First-principles data

LiSr₂O₂Br (R3̄m, no. 166); r2SCAN+D4; average ε_∞: 3.067; zero-frequency electronic refractive index (directional average): 1.751; double refraction (n_e − n_o): -0.097
BaSr5Se2Te4 (C2/m); DFT (PBEsol); average ε_∞: 6.029; zero-frequency electronic refractive index (directional average): 2.455
ordered SrCaMgAs₀.₅P₁.₅ (Cm, no. 8); r2SCAN meta-GGA; average ε_∞: 7.231; zero-frequency electronic refractive index (directional average): 2.689
LaSeO₃F (P1̄, no. 2), uniaxial [001] strain of -1.5%; r2SCAN+D4; average ε_∞: 2.797; zero-frequency electronic refractive index (directional average): 1.672
BiMg₂CaAs (P3m1, no. 156); DFT (PBEsol) (remark: doubtful); average ε_∞: 11.71; zero-frequency electronic refractive index (directional average): 3.421
ZnNa₄Sb₂ (R3̄m, no. 166); DFT (PBEsol) (remark: doubtful); average ε_∞: 6.959; zero-frequency electronic refractive index (directional average): 2.638
Cd₄Mg₂Se₃STe₂ (P1, no. 1); DFT (PBEsol) (remark: doubtful); average ε_∞: 6.751; zero-frequency electronic refractive index (directional average): 2.598
CsRb2InBr2Cl2 (P2/m); r2SCAN meta-GGA; average ε_∞: 2.777; zero-frequency electronic refractive index (directional average): 1.667
NbRb₃SeTe₃ (R3m, no. 160), -2.4% (0001) biaxial strain; DFT (PBEsol) (remark: doubtful); average ε_∞: 5.407; zero-frequency electronic refractive index (directional average): 2.325
PbThCs₂SeS₃ (Pm, no. 6); SG4; average ε_∞: 5.738; zero-frequency electronic refractive index (directional average): 2.395
Cs₂Sr₂PBi (P4mm, no. 99); DFT (PBEsol) (remark: doubtful); average ε_∞: 6.713; zero-frequency electronic refractive index (directional average): 2.591
Zn₃CaTe₄ (P4̄m2, no. 115); DFT (PBEsol) (remark: doubtful); average ε_∞: 7.756; zero-frequency electronic refractive index (directional average): 2.785
rock-salt strontia (Fm3̄m, no. 225); r2SCAN meta-GGA; average ε_∞: 3.516; zero-frequency electronic refractive index (directional average): 1.875; double refraction (n_e − n_o): 0.000 [measured: electronic permittivity 3.46, refractive index 1.87 (rock-salt, at 589 nm)]
MgCaAsN₃ (P2₁, no. 4); DFT (PBEsol); average ε_∞: 4.985; zero-frequency electronic refractive index (directional average): 2.233
ordered Mg₀.₂₅Cd₀.₇₅S₀.₇₅Se₀.₂₅ (P3m1, no. 156), +1.2% (0001) biaxial strain; DFT (PBEsol) (remark: doubtful); average ε_∞: 5.935; zero-frequency electronic refractive index (directional average): 2.436
BiAuKRb (P2₁/m, no. 11); DFT (PBEsol) (remark: doubtful); average ε_∞: 8.964; zero-frequency electronic refractive index (directional average): 2.994
ordered YSc₀.₅In₀.₅N₂ (Cmmm, no. 65); AM05 (remark: doubtful); average ε_∞: 10.36; zero-frequency electronic refractive index (directional average): 3.219
CdPbO3 (R-3); AK13 (remark: doubtful); average ε_∞: 5.522; zero-frequency electronic refractive index (directional average): 2.350
Sr3Al2As4 (C2/c), at 0.5 GPa; DFT (PBEsol) (remark: doubtful); average ε_∞: 9.634; zero-frequency electronic refractive index (directional average): 3.104
Cs2MgI4 (I4/mmm); DFT (PBEsol); average ε_∞: 3.521; zero-frequency electronic refractive index (directional average): 1.877; double refraction (n_e − n_o): -0.037
Cd₂BaO₃ (P3̄m1, no. 164); DFT (PBEsol) (remark: doubtful); average ε_∞: 5.905; zero-frequency electronic refractive index (directional average): 2.430
zircon lutetium vanadate; DFT (PBEsol); average ε_∞: 4.494; zero-frequency electronic refractive index (directional average): 2.120; double refraction (n_e − n_o): 0.195
lithium tetrathioantimonate (P4̄3m, no. 215), +1% (001) biaxial strain; DFT (PBEsol) (remark: doubtful); average ε_∞: 4.694; zero-frequency electronic refractive index (directional average): 2.167
CsAgSnCl6 (P312), +6.75% shear strain between [11-20] and [1-100]; SOGGA11; average ε_∞: 2.555; zero-frequency electronic refractive index (directional average): 1.598
ordered Cd₀.₂Zn₀.₈S₀.₂Se₀.₈ (I4̄m2, no. 119); DFT (PBEsol) (remark: doubtful); average ε_∞: 7.291; zero-frequency electronic refractive index (directional average): 2.700
AlGa₄YAs₆ (P3m1, no. 156); r2SCAN meta-GGA (remark: doubtful); average ε_∞: 10.46; zero-frequency electronic refractive index (directional average): 3.234
ordered IrAsTe₀.₇₅Se₀.₂₅ (R3, no. 146); DFT-LDA (remark: doubtful); average ε_∞: 19.64; zero-frequency electronic refractive index (directional average): 4.432
Mg2Sn2PAs3 (C2); DFT (PBEsol) (remark: doubtful); average ε_∞: 11.28; zero-frequency electronic refractive index (directional average): 3.359
ordered Mg₀.₅Cd₀.₅O (R3m, no. 160), external pressure of 8 GPa; SOGGA (remark: doubtful); average ε_∞: 4.947; zero-frequency electronic refractive index (directional average): 2.224
TiAg₂Na₂Se₄ (C222, no. 21); DFT (PBEsol) (remark: doubtful); average ε_∞: 6.657; zero-frequency electronic refractive index (directional average): 2.580
GaRbBrCl₂ (P1, no. 1); DFT (PBEsol); average ε_∞: 2.812; zero-frequency electronic refractive index (directional average): 1.677
ZnC₄H₄S₄ (C2, no. 5); r2SCAN meta-GGA; average ε_∞: 3.528; zero-frequency electronic refractive index (directional average): 1.878